First-principles data

| Crystal | Symmetry | Case | Theory | Remark | Result | experiment |
|---|---|---|---|---|---|---|
| hexagonal HfWN2 | P-6m2, No. 187 | P_N, 1 in 18 | WC | doubtful: it includes the strain energy of another functional's geometry | substitution energy 3.25 eV | - |
| tetragonal HfThSi2O8 | I-4m2, No. 119 | - | r2SCAN | - | calculated smallest direct gap 5.536 eV | - |
| orthorhombic MgZrNi2In | Cmmm, No. 65 | - | PBEsol | - | density of states within about 0.4 eV of the Fermi level 0.603 states/eV per atom | - |
| fluorite magnesium fluoride | Fm-3m, No. 225 | - | PBE | - | volume 10.4 Å³ per atom | MgF2 (P42/mnm): volume 10.88 Å³/atom (diffraction) |